According to r2SCAN+D4, PIBr2 (Pnma) has a calculated band gap of 2.77 eV. At the HSE06 level, Li5PO (C2/m) shows a calculated band gap of 2.24 eV. At the HSE06 level, intermetallic KCaBi (P4/nmm) shows a calculated band gap of 1.38 eV. According to HSE06, Cs3ITe (Pm-3m) has a calculated band gap of 1.99 eV. According to HSE06 with spin-orbit coupling, intermetallic K2LiYBi2 (P-4m2) has a calculated band gap of 1.44 eV. At the HSE06 level, C2Li2O6Zn (R-3) shows a calculated band gap of 5.74 eV. At the HSE06 level, sodium tetratungstate (P-1) shows a calculated band gap of 3.23 eV. In experiments on it, the band gap is 3.1 eV. At the r2SCAN+U level, MnVO4 (Cmmm) shows a calculated band gap of 0.00 eV. At the HSE06 level, SrCdBiH (strontium cadmium bismuth hydride) (P3m1) shows a calculated band gap of 1.01 eV. According to HSE06, BaAgSb (barium silver antimonide) (P63/mmc) has a calculated band gap of 0.50 eV. According to HSE06, KNaThF6 (potassium sodium thorium fluoride) (P-3) has a calculated band gap of 9.41 eV. At the HSE06 level, NaMnMoN3 (sodium manganese molybdenum nitride) (Cc) shows a calculated band gap of 2.36 eV. According to HSE06, BaPo2Ra (Amm2) has a calculated band gap of 1.92 eV. At the DD-r2SCANH with spin-orbit coupling level, Rb3VSe4 (Pnma) shows a calculated band gap of 2.99 eV. According to HSE06, KNdTe4 (potassium neodymium telluride) (P4/nbm) (remark: 4f levels left out) has a calculated band gap of 0.77 eV. At the HSE06 level, NaCaAlF6 (sodium calcium aluminum fluoride) (P-6c2) shows a calculated band gap of 9.22 eV. According to r2SCAN, Ti5Hg2C3 (titanium mercury carbide) (R-3m) has a calculated band gap of 0.00 eV. According to r2SCAN, B2SbV5 (I4/mcm) has a calculated band gap of 0.00 eV. At the HSE06 level, KNbS2 (P63/mmc) shows a calculated band gap of 1.09 eV. According to HSE06, β-tantalum oxynitride (P21/c) has a calculated band gap of 3.14 eV. Measurements on TaON (P21/c) find an optical gap of 2.4 eV (at an unstated temperature, by diffuse reflectance). At the DD-r2SCANH level, B3FO4 (Pna21) shows a calculated band gap of 13.05 eV. According to HSE06, Cd4MnTe5 (cadmium manganese telluride) (I-4) has a calculated band gap of 1.93 eV. In experiments on Cd4MnTe5 (alloy, F-43m), the band gap is 1.72 eV (UV-visible-NIR absorption edge). At the HSE06 level, ordered Hg0.5Zn0.5S (I-42d) shows a calculated band gap of 1.66 eV. At the r2SCAN level, CsY2F7 (Cmmm) shows a calculated band gap of 7.54 eV.